{"formula": "Eu₂AlTaO₆", "sg": "No. 148", "xc": "DFT (PBE)", "enthalpy of formation [eV/atom]": -3.02}
{"formula": "HgCdS₂", "sg": "No. 160", "xc": "r²SCAN+rVV10", "bulk modulus [GPa]": 62}
{"formula": "V2C", "sg": "P-3m1", "xc": "r2SCAN meta-GGA", "cell volume per atom [Å3/atom]": 10.8, "experimental value": "V2C (Pbcn): volume 10.99 Å³/atom (diffraction)"}
{"formula": "Ti₂CuH₂", "sg": "No. 139", "xc": "PBEsol+DMFT at 600 K with a fixed double counting", "magnetic-ion share of the DMFT DOS at the gap edge where that share is smaller (0 if gapless or if a wide band sets the gap) [%]": 0.0}
{"formula": "SiO₂", "sg": "No. 24", "xc": "r²SCAN0", "cell volume per atom [Å3/atom]": 13.2, "experimental value": "SiO2 (P3221): volume 12.58 Å³/atom (298 K, diffraction)"}
{"formula": "BaFeAlO4", "sg": "P63", "xc": "r²SCAN+U", "largest site-resolved magnetic moment [μ_B]": 3.75, "net magnetization [T]": 0.00, "energy change from FM to the most stable non-FM ordering [meV per magnetic atom]": -5}
{"formula": "Ra₂GdWO₆", "sg": "No. 139", "xc": "r²SCAN+U", "crystal density [g/cm3]": 9.39, "energy above the convex hull of competing phases [meV per atom]": -26}
{"formula": "NaTl₂AlF₆", "sg": "No. 225", "xc": "r²SCAN+rVV10", "cell volume per atom [Å3/atom]": 14.0}
{"formula": "Mn5O8", "sg": "C2/m", "case": "element: Mn", "xc": "PBEsol+U+V (U and V by linear response)", "PBEsol+U+V max. site moment [μ_B]": 4.14}
{"formula": "Li2Cr3RuO8", "sg": "P4332", "xc": "r²SCAN+U", "cell volume per atom [Å3/atom]": 10.3}
{"formula": "LiMnNiGe", "sg": "F-43m", "xc": "r2SCAN meta-GGA", "crystal density [g/cm3]": 6.53, "cohesion energy [eV/atom]": 3.68, "DOS at the Fermi level [per eV per atom]": 0.17}
{"formula": "K₈Ni₂Se₂Cl₇", "sg": "No. 139", "xc": "DFT (PBE)", "cell volume per atom [Å3/atom]": 26.2}